Simulation summary

rocksalt PbS
functional: r²SCAN
cell volume per atom: 26.7 Å^3/atom
measured: volume = 25.98 Å³/atom (200 K, diffraction)

orthorhombic ordered Ca3AsCl1.5Br1.5 in Pmmm
functional: GGA-PBEsol
directional harmonic mean hole mass ⟨1/m_h*⟩⁻¹: 0.364 m_e

trigonal TiMo2AlCo8 in P3m1
functional: EAM (force field)
min. optical phonon freq. at Γ (imag. as negative): 42.47 cm-1

trigonal ordered W0.5Mo0.5SSe in P3m1, (0001) plane strained biaxially by +0.5%
functional: PBE+D3(BJ)
cell volume per atom: 18.6 Å^3/atom

trigonal S in P3_121
functional: PBE+D4
polycrystalline shear modulus in the Voigt-Reuss-Hill approximation: 11.21 GPa
VRH-averaged elastic modulus E: 28.27 GPa
elastic stiffness c11: 18.21 GPa
elastic stiffness c12: 6.72 GPa
elastic stiffness c13: 15.62 GPa
measured: S (Fddd): Young's modulus = 19.5 GPa; S (orthorhombic, Fddd): shear modulus = 5.3 GPa (single crystal, 298 K, isotropic aggregate value)

B2 MgTl, (001) plane strained biaxially by +1.5%
functional: GGA-PBEsol
near-Fermi-level density of states (DOS, window half-width ≈ 0.2 eV): 0.388 states/eV per atom
average electron speed at the Fermi level: 12.63 10⁵ m/s
mean in-plane stress (negative in compression): 0.758 GPa

MoNiCu in P3m1
functional: EAM (force field)
cell volume per atom: 13.7 Å^3/atom

trigonal Al5InN6 in P31m, (0001) plane strained biaxially by +3%
functional: GGA-PBE
min. optical phonon freq. at Γ (imag. as negative): 169.1 cm-1

tetragonal ordered Sc0.5In0.25Al0.25N in P4/mmm
functional: vdW-DF-cx
directional harmonic mean hole mass ⟨1/m_h*⟩⁻¹: 0.281 m_e
polycrystalline shear modulus in the Voigt-Reuss-Hill approximation: 137.7 GPa
VRH-averaged elastic modulus E: 333.3 GPa
elastic stiffness c11: 406.2 GPa
elastic stiffness c12: 68.09 GPa

orthorhombic Fe8Co5Pd3 in Cmm2, (001) plane strained biaxially by -1.5%
functional: EAM (force field)
remark: doubtful: it relaxed to a cell whose proportions differ from the given one's by over 8%
energy difference ΔE with respect to the unstrained lattice: 5.905 meV atom⁻¹
mean in-plane stress (negative in compression): -5.445 GPa

KSbV2O8 in R-3
functional: PET-OMat-S (machine-learned potential)
cell volume per atom: 16.8 Å^3/atom

Zn7SnS4Se4 in Cmmm
functional: GGA-PBEsol
ΔH_f: -0.46 eV atom⁻¹

orthorhombic CoPd in Cmmm
functional: GGA-PBEsol
calculated electronic band gap: 0.00 eV
measured: Pd0.5Co0.5 (alloy): band gap = 0 eV (metallic, no gap)

HfTaSe4, atomically thin sheet, -1.5% in-plane biaxial strain
functional: PBEsol+SOC
near-Fermi-level density of states (DOS, window half-width ≈ 0.2 eV): 0.387 states/eV per atom

ilmenite CdSnO3
functional: MACE-MPA-0 (machine-learned potential)
cell volume per atom: 13.5 Å^3/atom

orthorhombic Hf3Fe2Ge3 in Cmcm
functional: GGA-PBE
lattice constant a: 3.900 Å
cell parameter along the b axis: 10.13 Å
cell parameter along the c axis: 13.12 Å

hexagonal Ti2Sn in P6_3/mmc, (0001) plane strained biaxially by +1%
functional: GGA-PBE
cell volume per atom: 19.0 Å^3/atom
measured: unstrained Ti2Sn (P63/mmc): volume = 17.81 Å³/atom (diffraction)

monoclinic PtPdAu2 in P2/m, +1.5% axial strain along [100] at fixed cross-section
functional: GGA-PBEsol
uniaxial stress (+ tensile, − compressive): 4.179 GPa

hexagonal Mg2In2O5 in P6_3/mmc, (11-20) plane strained biaxially by +1%
functional: GGA-PBE
cell volume per atom: 13.5 Å^3/atom

tetragonal Nd2Ni6As5 in I4/mmm
functional: GGA-PBE
cell volume per atom: 16.1 Å^3/atom

tetragonal SrTiO3 in I4/mcm, (001) plane strained biaxially by -1%
functional: GLLB-SC
calculated electronic band gap: 3.99 eV
measured: unstrained SrTiO3 (perovskite, I4/mcm): band gap = 3.26 eV (single crystal, 3 K, optical absorption)

cubic PdSi in P2_13
functional: MACE-MPA-0 (machine-learned potential)
cell volume per atom: 14.2 Å^3/atom
measured: PdSi (Pnma): volume = 14.51 Å³/atom (diffraction)

tetragonal PbZrO3 in P4mm, at the lattice parameters of PbTiO3
functional: rev-vdW-DF2
directional harmonic mean hole mass ⟨1/m_h*⟩⁻¹: 0.440 m_e

paraelectric LiNbO3
functional: HSE06@PBE
calculated direct band gap: 4.532 eV
measured: LiNbO3 (R3c): smallest direct gap = 4.3 eV (single crystal, 298 K, direct transition)